Calculated properties

formula  space group  case  theory  remark  result  experiment
Mg₂HfZrAu₄  P4/mmm  -  LDA  -  density of states within about 0.2 eV of the Fermi level 0.477 states/eV per atom  -
IrPd  R-3m  -  HSE06  -  density of states within about 0.2 eV of the Fermi level 0.811 states/eV per atom; mean Fermi velocity 6.561 10⁵ m/s  -
Au2Pd  I4/mmm  -  AM05  -  density of states within about 0.2 eV of the Fermi level 0.297 states/eV per atom; mean Fermi velocity 9.197 10⁵ m/s  -
TiTaSi₃C₅  P3m1  -  HSE06  -  density of states within about 0.2 eV of the Fermi level 0.269 states/eV per atom  -
IrLiIn₂  Fm-3m  on the lattice of IrRhIn2  TPSS  -  density of states within about 0.2 eV of the Fermi level 0.357 states/eV per atom; mean Fermi velocity 9.140 10⁵ m/s  -
hexagonal MoP  -  +0.8% uniaxial strain along [1-100]  PBEsol  -  density of states within about 0.2 eV of the Fermi level 0.395 states/eV per atom; mean Fermi velocity 6.178 10⁵ m/s; energy relative to the unstrained cell 0.750 meV/atom; uniaxial stress, positive in tension 2.275 GPa  -
IrPd₃Zn₄  P4/mmm  -  PBEsol+SOC  -  density of states within about 0.2 eV of the Fermi level 0.280 states/eV per atom  -
LiMgIrSn  F-43m  -  LDA  -  density of states within about 0.2 eV of the Fermi level 0.400 states/eV per atom; mean Fermi velocity 7.829 10⁵ m/s; shear modulus (Hill average) 51.94 GPa; Young's modulus (Hill average) 136.1 GPa; elastic constant C11 152.4 GPa; elastic constant C12 103.0 GPa  -
Al₂B₃N₄As  Imm2  on the lattice of Al2B3N4P  PBEsol  -  density of states within about 0.2 eV of the Fermi level 0.045 states/eV per atom  -
YAuSi  P-62m  -  LDA (VWN)  -  density of states within about 0.2 eV of the Fermi level 0.190 states/eV per atom  -
Cu₇Ge  Fm-3m  +2.25% shear strain between [110] and [001]  AM05  -  density of states within about 0.2 eV of the Fermi level 0.264 states/eV per atom; energy relative to the unstrained cell 2.076 meV/atom; shear stress 2.338 GPa  -
W  Ibam  -  HSE06  -  density of states within about 0.2 eV of the Fermi level 0.691 states/eV per atom  -
Cu₃Al  R-3m  -  mBEEF  doubtful  density of states within about 0.2 eV of the Fermi level 0.266 states/eV per atom; mean Fermi velocity 8.068 10⁵ m/s  -
NaRhF6  R-3  -  SCAN+rVV10  -  density of states within about 0.2 eV of the Fermi level 0.669 states/eV per atom; spin polarisation near the Fermi level -100 %; largest spin moment on one atom 1.193 μB  -
NiCu₄  I4/m  -2.4% biaxial strain in the (001) plane  HSE03  -  density of states within about 0.2 eV of the Fermi level 0.308 states/eV per atom; energy relative to the unstrained cell 7.630 meV/atom; mean in-plane stress, positive in tension -4.635 GPa  -
TiMo  I4/mmm  -  r2SCAN  -  density of states within about 0.2 eV of the Fermi level 1.272 states/eV per atom  -
BaIrNiCu  R3m  +1.6% biaxial strain in the (0001) plane  r2SCAN  -  density of states within about 0.2 eV of the Fermi level 0.582 states/eV per atom; mean Fermi velocity 2.800 10⁵ m/s; energy relative to the unstrained cell 9.682 meV/atom; mean in-plane stress, positive in tension 4.484 GPa  -
MgMoIr2  P4/mmm  -  BLYP  -  density of states within about 0.2 eV of the Fermi level 0.665 states/eV per atom; mean Fermi velocity 5.283 10⁵ m/s  -
Hf₂AlSi₂  Immm  +1.6% biaxial strain in the (010) plane, other dimensions held  r2SCAN  -  density of states within about 0.2 eV of the Fermi level 0.404 states/eV per atom; energy relative to the unstrained cell 9.466 meV/atom; mean in-plane stress, positive in tension 5.457 GPa  -
NbMoCN  R3m  at 10 GPa  TPSS  -  density of states within about 0.2 eV of the Fermi level 0.429 states/eV per atom; mean Fermi velocity 4.868 10⁵ m/s  -
NbTiCN  P2/m  -  PBEsol  -  density of states within about 0.2 eV of the Fermi level 0.340 states/eV per atom; shear modulus (Hill average) 199.5 GPa; Young's modulus (Hill average) 491.4 GPa; Poisson's ratio (Hill average) 0.231; longitudinal speed of sound in a polycrystal 9.160 km/s; transverse speed of sound in a polycrystal 5.415 km/s  NbTiCN (alloy, Fm-3m): Young's modulus 460 GPa (sound velocity), Poisson's ratio 0.22 (sound velocity)
ZnSb₂  I4₁22  on the lattice of CdSb2  LAK  -  density of states within about 0.2 eV of the Fermi level 0.154 states/eV per atom  -
Ir2Si3  P-3m1  on the lattice of Co2Si3  OFR2  -  density of states within about 0.2 eV of the Fermi level 0.177 states/eV per atom  -
Ti2Nb  Cmcm  -  HSE06  doubtful: the k-mesh, or the interpolation on it, may be too coarse  density of states within about 0.2 eV of the Fermi level 0.810 states/eV per atom  -
ScYPt2  P4/mmm  -  HSE06  -  density of states within about 0.2 eV of the Fermi level 0.454 states/eV per atom; mean Fermi velocity 8.039 10⁵ m/s  -
WMoSn  I4/mmm  at 4.5 GPa  PBEsol  -  density of states within about 0.2 eV of the Fermi level 0.316 states/eV per atom  -
ZrCo₂P₂  P-3m1  +1% uniaxial strain along [11-20]  HSE06  -  density of states within about 0.2 eV of the Fermi level 0.448 states/eV per atom; energy relative to the unstrained cell 0.853 meV/atom; uniaxial stress, positive in tension 2.222 GPa  -
Ta₃Cr₅  P4/mmm  -  PBEsol  -  density of states within about 0.2 eV of the Fermi level 0.612 states/eV per atom; shear modulus (Hill average) 85.41 GPa; Young's modulus (Hill average) 229.4 GPa; elastic constant C11 425.6 GPa; elastic constant C12 147.3 GPa; elastic constant C13 162.0 GPa  -
FeNiAl2  P4/mmm  on the lattice of FePdAl2  mBEEF  -  density of states within about 0.2 eV of the Fermi level 0.387 states/eV per atom; mean Fermi velocity 4.150 10⁵ m/s  -
RuWO₅  I4mm  -  optB88-vdW+U  -  density of states within about 0.2 eV of the Fermi level 0.584 states/eV per atom; spin polarisation near the Fermi level -9.82 %; largest spin moment on one atom 0.594 μB  -
Hf₂GaC  R-3m  -  PBEsol  -  density of states within about 0.2 eV of the Fermi level 0.279 states/eV per atom; mean Fermi velocity 6.294 10⁵ m/s; shear modulus (Hill average) 100.2 GPa; Young's modulus (Hill average) 245.0 GPa; elastic constant C11 315.0 GPa; elastic constant C12 70.32 GPa  -
La2Ni2GeSi  P-6m2  -  LDA  -  density of states within about 0.2 eV of the Fermi level 0.899 states/eV per atom; shear modulus (Hill average) 30.26 GPa; Young's modulus (Hill average) 82.78 GPa; elastic constant C11 152.3 GPa; elastic constant C12 110.0 GPa; elastic constant C13 69.43 GPa  -